Within rSCAN, AuGaNCl [R3m] is found to have a calculated band gap of 0.00 eV.

Within PBE0, NiAs-type MnSe ((0001) in-plane biaxial strain of +2%) is found to have a calculated band gap of 2.67 eV. Measurements on unstrained MnSe (NaCl type, Fm-3m) find a band gap of 2.5 eV.

ordered GeSe0.75Te0.25 [Pm] was studied in GW (G₀W₀@PBE), where its calculated band gap equals 0.88 eV.

Within LDA (VWN), Pb3SSe2 [Immm] is found to have a calculated band gap of 0.33 eV.

Within GW (G₀W₀@PBE), hexagonal diamond Si [P63/mmc] (+1% uniaxial strain along [1-100], other dimensions held) is found to have a calculated band gap of 0.87 eV. Experimentally, unstrained Si (4-layer polytype, P63/mmc) has a band gap of 1.2 eV (optical transmission).

Within HSE06@PBE, MgSnO2 [P4mm] is found to have a calculated band gap of 2.24 eV.

ordered In0.5Ga0.5Se0.75Te0.25 [P3m1] was studied in HSE06 hybrid DFT, where its calculated band gap equals 0.79 eV.

hcp Nb [P63/mmc] was studied in WC, where its calculated band gap equals 0.00 eV. In experiments on Nb (phase not stated), the band gap is 0 eV (a metal, no gap).